Si2CN4 [Aea2], -1% uniaxial strain along [010] by hybrid DFT (HSE06) => calculated direct band gap 5.881 eV, direction-averaged hole mass m_h (harmonic mean) 1.767 m_0, E_strain 1.518 meV atom⁻¹, uniaxial stress (+ tensile, − compressive) -3.586 GPa
NdPd2Pb2 [I4/mmm] by mBEEF (remark: not the ground state; doubtful) => density of states within about 0.2 eV of the Fermi energy 1.026 states/eV per atom, spin polarization near the Fermi level 45.43 %
NbAlCa₂O₆ [Fm3̄m] by BEEF-vdW => electron effective mass 0.94 m_0
Nb4Pd3 [P6/mmm] by DFT (PBEsol) (remark: without LO-TO splitting) => top zone-centre optical mode 327 1/cm
L21 SnCo₂Mn by PBEsol+SOC => magnetic moment per atom 1.25 μB per atom [experiment: saturation moment per atom 1.27 μB (saturation magnetisation)]
C₁₄H₂₄N₂NiO₁₅P₄ [C2/c] by r²SCAN+rVV10 => mean atomic volume 9.2 Å3/atom [experiment: volume 9.56 Å³/atom (293 K, diffraction)]
Na3VTe4 [R3m], at 4.5 GPa by sX-LDA => calculated direct band gap 0.551 eV
FePb4S2Te3 [I4mm] by PET-OMat-S (machine-learned potential) (remark: without LO-TO splitting) => top zone-centre optical mode 206 1/cm
Zr4CoNiGe2Si2 [Cm] by DFT (r2SCAN) => mean distance d_avg of the 4 nearest atoms from the Co site 2.332 Å
Zn₂PbMgSe₂S₂ [Cm] by DFT (PBEsol) (remark: without LO-TO splitting) => top zone-centre optical mode 328 1/cm
WHf2S4Se2 [P3m1] by DFT (r2SCAN) => density of states within about 0.2 eV of the Fermi energy 0.205 states/eV per atom
TiCdInCl₆ [P312] by TASK => direction-averaged hole mass m_h (harmonic mean) 4.553 m_0, highest spin magnetic moment among all atomic sites 0.850 Bohr magnetons
AlPtNiTi [F4̄3m] by SevenNet-0 (machine-learned potential) (remark: doubtful: it relaxed to a cell whose proportions differ from the given one's by over 8%) => ΔH_f -0.88 eV per atom
Ta₆C [P3̄1m] by DFT-LDA (remark: doubtful: the cell is unstable against strain in DFT) => c11 -607.8 GPa, c12 1166 GPa, c13 170.5 GPa, c33 370.2 GPa, c44 -211.2 GPa
carbon diselenide [R3̄c] by HSE06+D3(BJ) => calculated direct band gap 3.025 eV
Ce₂Sr₃BaO₆ [C2] by hybrid DFT (HSE06) => highest spin magnetic moment among all atomic sites 0.983 Bohr magnetons
AgBaSbO₄ [P4̄2c] by hybrid DFT (HSE06) => optical absorption threshold at 10 per micron 4.320 eV, reflectance at 589 nm 7.448 %, refractive index n (λ = 589 nm) 1.751, k at 589 nm 0.000, refractive index n (λ = 193 nm) 1.918, k at 193 nm 0.512
Cu₂Co [P3̄m1], (0001) biaxial strain, ε = +3% by DFT (PBEsol) => magnetic moment per atom 0.51 μB per atom
TiWCa₂O₆ [C2/m] by RPA@r²SCAN => ΔH_f -2.92 eV per atom
FeIr2Al4 [P4/mmm] by MACE-MPA-0 (machine-learned potential) => modulus of rigidity (Hill average) 98.99 GPa, VRH Young's modulus 251.8 GPa, highest phonon frequency at q = 0 for the cell used in the calculation 428.6 1/cm, relative energy E_rel (reference: I4/mmm ordering) -19.64 meV atom⁻¹, Poisson's ratio (Voigt–Reuss–Hill average) 0.272, aggregate compressional wave velocity V_P 5.921 km s⁻¹
SrSe₂ [Pnnm] by CAM-B3LYP => calculated direct band gap 5.448 eV
Cd3Zn3TeS3Se2 [Cm] by evGW0@r²SCAN => calculated direct band gap 1.894 eV
KB2AsO6 [R-3] by SCAN (remark: doubtful) => direction-averaged hole mass m_h (harmonic mean) 3.102 m_0
MoS2 [P63mc] by DFT (r2SCAN) => density of states within about 0.2 eV of the Fermi energy 0.388 states/eV per atom